Simulation summary

W4TaN5 (I4/m, #87), external pressure of 3 GPa
functional: SevenNet-l3i5 (machine-learned potential)
volume: 10 Å3/atom

t-hafnium oxide, external pressure of 10 GPa
functional: PET-OMAD-S (machine-learned potential)
volume: 10 Å3/atom
experiment: HfO2 (P21/c) at ambient pressure: volume = 11.53 Å³/atom (diffraction)

FeMn2CSn (P4/mmm, #123), external pressure of 2 GPa
functional: SevenNet-0 (machine-learned potential)
volume: 12 Å3/atom

Li2MgSn (P63/mmc)
functional: PET-MAD-S 1.6 (machine-learned potential)
volume: 22 Å3/atom

CdMnSe2 (Pm, #6)
functional: GGA-PBEsol
volume: 26 Å3/atom

zinc blende mercury selenide (F-43m, #216)
functional: MACE-MPA-0 (machine-learned potential)
volume: 31 Å3/atom
experiment: volume = 28.07 Å³/atom (diffraction)

GaAl2P3 (Cmc2_1, #36), Cmc21 ordered phase, 33% dissimilar pairs
functional: GGA-PBE
volume: 21 Å3/atom

magnesium antimonate (P4_2/mnm, #136)
functional: GGA-PBE
volume: 12 Å3/atom
experiment: volume = 10.97 Å³/atom (diffraction)

Lu2GaAlO6 (R3)
functional: GGA-PBE
volume: 11 Å3/atom

rock salt niobium nitride
functional: GGA-PBE
volume: 11 Å3/atom
experiment: volume = 10.52 Å³/atom (diffraction)

4H-Ge (P63/mmc), +1.2% biaxial strain in the (0001) plane
functional: GFN1-xTB (tight binding)
volume: 25 Å3/atom
experiment: unstrained Ge (Fd-3m): volume = 22.63 Å³/atom (298 K, diffraction)

Na2H2OS (Pm, #6)
functional: LDA
volume: 13 Å3/atom

Y4Al4Ge3Si (Amm2, #38)
functional: GGA-PBEsol
volume: 20 Å3/atom

TaSbS5 (I4mm, #107)
functional: MACE-MPA-0 (machine-learned potential)
volume: 35 Å3/atom

La3YO6 (P3m1), +1% biaxial strain in the (0001) plane
functional: AM05
volume: 15 Å3/atom

TiCoSi (P-62m, #189), -2% strain applied along the [1-100] axis
functional: GGA-PBE
volume: 13 Å3/atom